We ran HLE16 on a chlorine atom occupying a polonium lattice site in Fr5CuO2Po (No. 123) (1 of 4 replaced) and found that its total magnetic moment per cell is 1.028 μ_B and its maximum local spin moment is 0.015 μ_B.
When a silicon atom occupying an aluminum lattice site (site 2 of 5) in La2AuAl7 (No. 99) (1 of 28 replaced) is calculated with PET-OMAD-S (machine-learned potential), the substitution energy E_sub is -0.33 eV.
We ran WC on LaZrSi (No. 129) and found that its electronic DOS in a window of about ±0.4 eV centered on the Fermi energy is 1.217 states/eV per atom.
We ran r2SCAN+SOC on the Mg6Pd2Cu(11-20) surface (No. 164) (9.1 Å thick film) and found that its electron work function is 3.92 eV.
We ran r2SCAN on a palladium atom occupying a silver lattice site (site 2 of 4) in Ag9Ga2Sn (No. 123) (1 of 18 replaced) and found that its a is 4.153 Å, its c is 12.14 Å, its ⟨d⟩ from the doped site to its 12 NNs is 2.841 Å and its relative change in volume per atom is -0.936 %.
When the (100) surface of Pt4Zn3Ga (I4/mmm) (10.0 Å film) is calculated with HSE06 (remark: doubtful: it includes the strain energy of another functional's geometry), the surface energy per unit area is 1.65 J m⁻².
We ran PBEsol on Mg2NiS4 (No. 74) and found that its E_f is -0.76 eV per atom.
We ran r2SCAN on Zr substituting for Hf (site 2 of 4) in Hf7TiC8 (R-3m) (1 in 21) and found that its substitution energy E_sub is 0.18 eV.
We ran HSE06 on a sodium atom occupying a calcium lattice site (site 2 of 3) in Ca5AuSi2 (No. 69) (1 of 20 replaced) and found that its substitution energy E_sub is 0.95 eV.
We ran MACE-MPA-0 (machine-learned potential) on an aluminum atom occupying an indium lattice site in CsCl-type RhIn (1 of 16 replaced) and found that its substitution energy E_sub is -0.85 eV.
When the Mg2ScSn3(0 1 0) surface (No. 65) (21.4 Å thick film) is calculated with r2SCAN, the calculated bandgap is 0.00 eV.
When FeCo5Ni2 (No. 139) is calculated with PBEsol, the minimum optical phonon frequency ω_min at the Γ point (imaginary modes negative) is 155.2 cm-1.
When a tantalum atom occupying a zirconium lattice site in ZrW2O8 (zirconium tungstate) (No. 31) (1 of 4 replaced) is calculated with r2SCAN, the substitution energy E_sub is 2.81 eV.
We ran EAM (force field) on Zr8Cu2FeNi (No. 89) and found that its polycrystalline transverse sound velocity is 2.094 km/s and its ΘD (elastic) is 268.4 K.
We ran PBEsol+DMFT on Ta2Cr2MoFe (No. 12) and found that its largest local d moment surviving at long times in the paramagnet is 0.745 μ_B, its maximum short-time (τ = 0) d-shell moment is 1.990 μ_B and its quasiparticle mass enhancement factor m*/mb is 1.410.
We ran r2SCAN on ZnSiO3 (zinc metasilicate) (No. 161) and found that its mean atomic volume is 8.4 Å³/atom. Measurements on ZnSiO3 (C2/c) find a volume of 11.05 Å³/atom (diffraction).